Computed values

- hexagonal BN, ε_[1-100] = +1.5%, uniaxial: r2SCAN+rVV10 (remark: without LO-TO splitting) highest Γ-point phonon frequency 1349 cm-1; vs experiment: unstrained BN (hexagonal, AA' stacking, P63/mmc): highest zone-centre phonon 1366 cm⁻¹ (Raman spectroscopy)
- Zn2Hg2Se3Te [P3m1]: DFT (PBEsol) bulk modulus 53 GPa
- Ra$_2$YMoO$_6$ [Fm-3m], -0.75% equibiaxial strain in (001): r2SCAN meta-GGA mass density 8.083 g/cc, mean distance to the closest neighbouring atom 2.199 Å, shortest Ra–neighbor distance in the first coordination shell 2.977 Å, maximum distance from Ra to its first-shell neighbors 2.995 Å, ε$_⊥$ (normal to the (001) plane) 0.450 %
- RuTe2 [Pa-3], at 1 GPa: r2SCAN meta-GGA ν$_H$ 0.219, longitudinal acoustic velocity (polycrystalline average) 5.200 km s⁻¹, polycrystalline transverse sound velocity 3.121 km s⁻¹, Debye temperature from elastic constants 366.4 K
- Ba$_2$CaCdC$_4$O$_{12}$ [Pm]: RS-DDH theoretical minimum vertical band gap 7.382 eV
- Ca3In2Sn [Cmmm]: r2SCAN meta-GGA free-carrier plasma energy averaged over all directions 4.204 eV, mean ρ$_0$ × λ over crystal directions 26.12 10⁻¹⁶ Ω m²
- BaAgGa [P4/nmm]: r2SCAN meta-GGA 300 K lattice-scattering resistivity in the basal plane 51.65 μΩ-cm, phonon-induced electrical resistivity in the c direction at 300 K 335.6 μΩ-cm, e-ph coupling constant 0.800, average distance an electron travels between collisions at 300 K 2.665 nm
- TiNiIn5 [P4/mmm]: HSE12 (remark: without LO-TO splitting) highest Γ-point phonon frequency 198 cm-1
- CaZr$_2$Pd$_2$ [I4/mmm]: PET-OMAD-S (machine-learned potential) frequency of the lowest Γ-point optical mode (negative values denote imaginary frequencies) 103.7 cm-1
- CuSn$_2$ [C2/m], in the AgSn$_2$ lattice: DFT (PBEsol) bulk resistivity at room temperature 24.8 μΩ-cm
- Pb2Sn2Se2TeS [Cm], -0.8% uniaxial strain along [010]: r2SCAN0 volume 29.5 Å³/atom
- Ni4AlGe3 [Im-3m]: optB86b-vdW DOS near E$_F$ (about ±0.2 eV) 0.451 states/eV per atom
- ordered Zr$_2$Ge$_{0.5}$Si$_{0.5}$ [I422]: DFT (PBEsol) DOS near E$_F$ (about ±0.4 eV) 0.588 states/eV per atom, maximum zone-centre phonon frequency ω$_{max}$ of the modelled cell 326.3 cm-1
- NaLuPo$_2$ [R-3m], uniaxial ε_[11-20] = +2.4%, ε$_⊥$ = 0: TASK theoretical VBM–CBM gap 2.30 eV
- Ag$_5$Pt [Pmmm]: r2SCAN+rVV10 volume 16.5 Å³/atom
- BiMoN$_3$ [Cmcm], -3% equibiaxial strain in (001): HISS theoretical VBM–CBM gap 1.24 eV
- BaLi$_2$AgZn [I4mm]: HSE06 hybrid DFT bulk modulus 21 GPa
- Cu$_2$CdSnS$_2$Te$_2$ [Fmm2]: HSE12s theoretical VBM–CBM gap 0.63 eV
- Ni$_3$PdAg [C2/c]: PBEsol+DMFT highest long-lived on-site d-electron moment in the paramagnetic (PM) phase 0.537 μB, highest instantaneous on-site magnetic moment of the d electrons 1.039 μB, mass enhancement m*/m 3.269
- LaCu$_2$Au [P4/mmm], in the LaPd$_2$Au lattice: DFT (PBEsol) (remark: without LO-TO splitting) highest Γ-point phonon frequency 163 cm-1
- MgAlIn$_2$ [I-4m2], -1.5% equibiaxial strain in (001): DFT (PBEsol) (remark: doubtful) elastic strain energy 2.805 meV/atom
- Al2CO [R-3m], +3% biaxial strain in the (11-20) plane: r2SCAN meta-GGA elastic strain energy 22.69 meV/atom, average in-plane stress (tensile positive) 11.45 GPa
- half-Heusler ScAuPb: r2SCAN meta-GGA volume 23.8 Å³/atom
- Sc$_2$Ni$_4$BCSi$_2$ [Amm2]: HSE06 hybrid DFT DOS near E$_F$ (about ±0.2 eV) 0.415 states/eV per atom